Compound; Space group; Method; Remark; Result; experiment
Sn₆Ge; #138; HSE06; -; computed least direct gap 0.48 eV; -
scheelite-type NaSmW₂O₈; #82; HSE06; 4f levels left out; "computed least direct gap 5.56 eV; computed band gap with spin-orbit coupling 5.44 eV"; -
Sr₂AgInAs₂H₂; #115; HSE06; -; computed least direct gap 0.92 eV; -
MgBe₂S₃; #119; HSE06; -; "computed least direct gap 4.30 eV; density 2.28 g/cm³; energy above competing phases 81 meV/atom"; -
CaAgBi; #186; HSE06; -; computed least direct gap 0.17 eV; -
Bi₁₀Mo₃O₂₄; #5; HSE06; -; "computed least direct gap 4.00 eV; density 7.71 g/cm³; energy above competing phases -8 meV/atom"; -
Hg₂Si₃O₈; #14; r²SCAN; -; computed least direct gap 3.70 eV; -
LiI; #139; HSE06; -; computed least direct gap 4.48 eV; LiI (Fm-3m): band gap = 6.0 eV
MgZnAsI; #164; HSE06; -; computed least direct gap 1.81 eV; -
chalcopyrite ZnSiAs2; I-42d; HSE06; -; "computed least direct gap 1.77 eV; computed band gap with spin-orbit coupling 1.70 eV"; smallest direct gap = 2.13 eV (300 K, A transition, electroreflectance), band gap = 1.7 eV (chalcopyrite, 300 K, direct)
V₂SiO₅; #70; HSE06; -; computed least direct gap 3.08 eV; -
BeGeS2Cl2; I-42d; HSE06; -; computed least direct gap 3.79 eV; -
TeO2; Fdd2; HSE06; -; "computed least direct gap 5.24 eV; computed band gap with spin-orbit coupling 4.42 eV; density 5.38 g/cm³; energy above competing phases 33 meV/atom"; "TeO2 (P43212): band gap = 3.69 eV (powder, 295 K, diffuse reflectance); TeO2 (alpha-TeO2 (paratellurite), P41212): smallest direct gap = 3.79 eV (powder, diffuse reflectance spectroscopy); TeO2 (tetragonal 422, P41212): density = 5.99 g/cm³"
CrS; #66; HSE06; -; computed least direct gap 2.73 eV; -
GaAlO₃; #148; HSE06; -; "computed least direct gap 6.17 eV; computed band gap with spin-orbit coupling 6.04 eV"; GaAlO3 (alloy, R-3c): band gap = 6.45 eV (film, XPS energy-loss onset)
delafossite CuTaN₂; -; r2SCANh; -; "computed least direct gap 1.60 eV; density 9.17 g/cm³; energy above competing phases 136 meV/atom"; -